Ta2Pd4Pt (C2/m, no. 12) by DFT-r2SCAN -> reflectance at a wavelength of 450 nm 54 %, reflectance at a wavelength of 550 nm 50 %, reflectance at a wavelength of 633 nm 51 %, reflectance at a wavelength of 650 nm 51 %
Zr3CoSn2 (Pnma, no. 62) by DFT-r2SCAN -> nearest-neighbour bond length d(Co–Sn) 2.61 Å, nearest-neighbour bond length d(Zr–Co) 2.71 Å
Lu2ZnS4 (Pnma) by DFT-r2SCAN -> nearest-neighbour bond length d(Zn–S) 2.27 Å, nearest-neighbour bond length d(Lu–S) 2.65 Å
Ti4ZnN2 (Cmcm) by DFT-r2SCAN -> reflectance at a wavelength of 450 nm 46 %, reflectance at a wavelength of 550 nm 53 %, reflectance at a wavelength of 633 nm 53 %, reflectance at a wavelength of 650 nm 53 %
HoCuP2 (P4/nmm, no. 129) by DFT-r2SCAN -> ε1 at 633 nm 3.0, imaginary part of the dielectric function at 633 nm 11
Hf4IrAg (P4/mmm) by DFT-r2SCAN -> worst-axis ρ0λ 45.6 ×10⁻¹⁶ Ω m²
Rh2AlSi (Cmcm, no. 63) by DFT-r2SCAN -> ε2^inter(0.5 eV) 33, ε2^inter(0.75 eV) 25, ε2^inter(1 eV) 22, ε2^inter(1.25 eV) 16, ε2^inter(1.5 eV) 13, ε2^inter(2 eV) 10
Sc3Cu2Ga4 (C2/m, no. 12) by DFT-r2SCAN -> 3d-projected local density of states at the Fermi level per eV per scandium atom 0.87, 3d-projected local density of states at the Fermi level per eV per copper atom 0.12, 4s-projected local density of states at the Fermi level per eV per gallium atom 0.021, 4p-projected local density of states at the Fermi level per eV per gallium atom 0.22
BiNiNbO5 (P-1, no. 2) by r2SCAN+U shifted to the HSE06 gap -> static index of refraction (electronic only) 2.12, electronic dielectric constant 4.50, index of refraction n for 589 nm light 2.18, Δn (long-wavelength limit) 0.060, birefringence value (Δn) at λ = 589 nm 0.063, V-number 26
C8H8N4S (P-1, no. 2) by r2SCAN+rVV10 -> mean atomic volume 9.5 A^3/atom; vs observed: volume 10.16 Å³/atom (diffraction)
ZrAu4Al3 (R-3m) by DFT-r2SCAN -> λ at the reflectance dip 400 nm, minimum reflectance of the dip 54 %
ZrRh4Al5 (P4/mmm, no. 123) by DFT-r2SCAN -> unscreened Drude ħω_p 3.77 eV, smallest principal value of unscreened ħω_p 3.44 eV, ħω of the lowest plasmon 19.33 eV, localized surface plasmon resonance quality factor −ε1/ε2 at 633 nm 0.21, solar-weighted absorptance of an optically thick sample 43 %, VLT (10 nm film) 30 %
Ti5VAu2 (P-4m2, no. 115) by DFT-r2SCAN -> DOS(EF) (with SOC) 0.66 per eV per atom
bct Sn (I4/mmm) by DFT-r2SCAN -> ε2^inter(3 eV) 7.4, ε2^inter(5 eV) 2.4
La6CuSb2 (P-62m, no. 189) by r2SCAN+rVV10 -> DOS at EF 0.79 per eV per atom
ZrNi4Si2 (P42/mnm) by DFT-r2SCAN -> unscreened Drude ħω_p 2.98 eV, smallest principal value of unscreened ħω_p 2.83 eV, ħω of the lowest plasmon 18.55 eV, localized surface plasmon resonance quality factor −ε1/ε2 at 633 nm 0.42, solar-weighted absorptance of an optically thick sample 40 %, VLT (10 nm film) 31 %